Computed values

BiBa4O6 (R-3c) was studied in r²SCAN (remark: the magnetic order is undecided), where its maximum atomic magnetic moment μ_max equals 0.13 μB and its magnetization equals 0.05 T.
vacancy-ordered double perovskite ZrCs2Cl6 was studied in an optimally tuned hybrid (PBE-based, with a spin-orbit correction), where its theoretical optimally tuned hybrid-functional separation between the lowest direct gap and the fundamental gap equals 0.00 eV.
Within r²SCAN+rVV10, interstitial Cl (Cl_{i}) in Sn2AgSb3 (Cc) is found to have a partial atomic volume of a single added Cl atom of 11.0 Å^3 and a change in total magnetization of the cell upon insertion of one Cl atom of 0.00 μB.
A (10-14) slab of IrMn2Ba3O9 (R-3m) was studied in r²SCAN, where its surface formation energy equals 1.0 J/m².
orthorhombic perovskite HfCaS3 was studied in r²SCAN+rVV10, where its V/N equals 22 Å3/atom.
A (001) slab of CrMnTeO6 (P2_12_12) was studied in r²SCAN+U+rVV10, where its surface formation energy equals 0.2 J/m².
PdNiSi2 (Pmc2_1) was studied in r²SCAN, where its E_f equals -0.5 eV/atom.
The neutral Sr vacancy (V_{Sr}) in RhNiSr2 (R3m) (Sr-rich) was studied in r²SCAN, where its formation enthalpy equals 2.6 eV.
FeCo8 (I4/mmm) was studied in r²SCAN+rVV10, where its maximum atomic magnetic moment μ_max equals 2.93 μB, its magnetization equals 2.08 T, its magnitude of the spin polarization at the Fermi level equals 59 % and its ferromagnetic stabilization energy relative to the lowest competing magnetic order equals 175 meV per magnetic atom.
HfY2O5 (Cmcm) was studied in DD-r²SCANH with spin-orbit coupling, where its theoretical E_gap equals 7.0 eV.
The (011) surface of Zr3N2 (Immm) was studied in r²SCAN+rVV10, where its surface formation energy equals 2.3 J/m².
A (110) slab of Co4Fe5 (I4/mmm) was studied in r²SCAN, where its surface formation energy equals 2.6 J/m².
AlNaP2S6 (Fdd2) was studied in r²SCAN+rVV10, where its magnetic moment per atom equals 0.0 Bohr magnetons per atom.
Sb4SiTe7 (P-3m1) was studied in optB86b-vdW, where its E_f equals -0.1 eV/atom.
Within r²SCAN, GaCuTm (Pnma) is found to have a density ρ of 9.31 g/cc, a decomposition energy ΔEd (compound minus competing phases) of -42 meV/atom and an electronic density of states at the Fermi level N(EF) of 0.44 per eV per atom.
WCo7 (P-6m2) was studied in r²SCAN, where its elastic shear modulus equals 98 GPa and its Young's modulus equals 257 GPa.
A (20-3) slab of In4Se3S2 (C2/m) was studied in r²SCAN+rVV10, where its work function equals 4.8 eV.
In2MgGeN4 (I-42m) was studied in r²SCAN+rVV10, where its elastic shear modulus equals 69 GPa and its Young's modulus equals 179 GPa.
The (11-20) surface of Mg8ZnN6 (P63/mcm) was studied in r²SCAN, where its surface formation energy equals 1.4 J/m².
A (331) slab of C15 V2Ta was studied in LDA, where its surface formation energy equals 3.2 J/m².
Within HSE, wolframite-type TaGaO4 (P2/c) is found to have a theoretical E_gap of 5.2 eV. Measurements on it find a band gap of 4.61 eV (powder, diffuse reflectance).
Within r²SCAN, the (100) surface of Cu2ZnSnTeSe3 (Cm) is found to have a surface formation energy of 0.4 J/m².
In3Nd5Ca (P-62m) was studied in r²SCAN (remark: 4f moments left out), where its maximum atomic magnetic moment μ_max equals 0.31 μB, its magnetization equals 0.08 T, its magnitude of the spin polarization at the Fermi level equals 30 % and its ferromagnetic stabilization energy relative to the lowest competing magnetic order equals 5 meV per magnetic atom.
Within r²SCAN, a (0001) slab of AlFe2Tm (P6_3/mmc) is found to have a surface formation energy of 1.8 J/m².